Computed values

| Crystal | Symmetry | System | Theory | Remark | Result | measured |
|---|---|---|---|---|---|---|
| Ba₂AuO₂Cl | R-3m, no. 166 | under biaxial strain of -1% in the (11-20) plane | r²SCAN | - | unit-cell edge length c 28.70 Å; theoretical density 5.794 g/cm3; average nearest-neighbor distance ⟨d_NN⟩ 2.402 Å; shortest Cl–neighbor distance in the first coordination shell 3.299 Å; longest Cl–neighbour distance in the first coordination sphere 3.751 Å; ε_⊥ (normal to the (11-20) plane) 1.020 % | - |
| Ba₃Sc₄O₉ | R-3, no. 148 | under biaxial strain of +4.5% in the (11-20) plane | r²SCAN | - | unit-cell edge length c 24.88 Å; theoretical density 4.975 g/cm3; average nearest-neighbor distance ⟨d_NN⟩ 2.226 Å; shortest Sc–neighbor distance in the first coordination shell 2.082 Å; longest Sc–neighbour distance in the first coordination sphere 2.352 Å; ε_⊥ (normal to the (11-20) plane) -2.396 % | - |
| BaPb₃O₄ | I4mm, no. 107 | [100] axis strained uniaxially by +0.75% | r²SCAN | - | unit-cell edge length c 9.867 Å; theoretical density 8.008 g/cm3; average nearest-neighbor distance ⟨d_NN⟩ 2.343 Å; shortest Ba–neighbor distance in the first coordination shell 2.557 Å; longest Ba–neighbour distance in the first coordination sphere 2.557 Å; mean lateral strain ε_lat -0.491 % | - |
| BiRhF₆ | R-3, no. 148 | - | GGA-PBEsol | - | unit-cell edge length c 14.81 Å; theoretical density 5.971 g/cm3; average nearest-neighbor distance ⟨d_NN⟩ 2.010 Å | - |
| CdZnGeSe₄ | I-4, no. 82 | [100] axis strained uniaxially by -2.4% | r²SCAN | - | unit-cell edge length c 11.82 Å; theoretical density 5.249 g/cm3; average nearest-neighbor distance ⟨d_NN⟩ 2.433 Å; shortest Se–neighbor distance in the first coordination shell 2.379 Å; longest Se–neighbour distance in the first coordination sphere 2.642 Å; mean lateral strain ε_lat 1.026 % | - |
| Ca₂Co₃Au | R-3m, no. 166 | under biaxial strain of -1% in the (10-10) plane | r²SCAN | - | unit-cell edge length c 13.79 Å; theoretical density 7.434 g/cm3; average nearest-neighbor distance ⟨d_NN⟩ 2.700 Å; shortest Co–neighbor distance in the first coordination shell 2.501 Å; longest Co–neighbour distance in the first coordination sphere 3.295 Å; ε_⊥ (normal to the (10-10) plane) 0.734 % | - |
| matlockite-type bismuth oxyiodide | - | - | r²SCAN+D3(BJ) | doubtful: two programs disagree under rev-vdW-DF2 | unit-cell edge length c 9.252 Å | a = 4.018, c = 9.168 Å (tetragonal) |
| Ni2In-type MnCoGe | - | [11-20] axis strained uniaxially by +1.5% | r²SCAN | - | unit-cell edge length c 5.311 Å; theoretical density 8.067 g/cm3; average nearest-neighbor distance ⟨d_NN⟩ 2.448 Å; shortest Co–neighbor distance in the first coordination shell 2.344 Å; longest Co–neighbour distance in the first coordination sphere 2.718 Å; mean lateral strain ε_lat -0.443 % | unstrained MnCoGe (P63/mmc): a = 4.067, c = 5.284 Å (neutron diffraction) |
| Al2BP2As | I-4m2 | -1% uniaxial strain along [100] | r²SCAN | - | unit-cell edge length c 16.29 Å; theoretical density 3.107 g/cm3; average nearest-neighbor distance ⟨d_NN⟩ 2.230 Å; shortest P–neighbor distance in the first coordination shell 2.106 Å; longest P–neighbour distance in the first coordination sphere 2.338 Å; mean lateral strain ε_lat 0.190 % | - |
| MgSnN2 | I-42d | -1% uniaxial strain along [100] | r²SCAN | - | unit-cell edge length c 9.609 Å; theoretical density 5.106 g/cm3; average nearest-neighbor distance ⟨d_NN⟩ 2.079 Å; shortest N–neighbor distance in the first coordination shell 2.075 Å; longest N–neighbour distance in the first coordination sphere 2.091 Å; mean lateral strain ε_lat 0.380 % | - |
| SrRu₂O₆ | P-31m, no. 162 | under biaxial strain of -0.8% in the (10-10) plane | r²SCAN | - | unit-cell edge length c 5.067 Å; theoretical density 5.284 g/cm3; average nearest-neighbor distance ⟨d_NN⟩ 1.990 Å; shortest O–neighbor distance in the first coordination shell 1.923 Å; longest O–neighbour distance in the first coordination sphere 1.931 Å; ε_⊥ (normal to the (10-10) plane) 0.756 % | unstrained SrRu2O6 (P-31m): a = 5.207, c = 5.222 Å (7.5 K, neutron powder diffraction) |
| KAgF₆ | R-3m, no. 166 | at a pressure of 1.5 GPa | r²SCAN | - | unit-cell edge length c 7.035 Å; theoretical density 3.859 g/cm3; average nearest-neighbor distance ⟨d_NN⟩ 2.000 Å; shortest Ag–neighbor distance in the first coordination shell 1.888 Å; longest Ag–neighbour distance in the first coordination sphere 1.888 Å | - |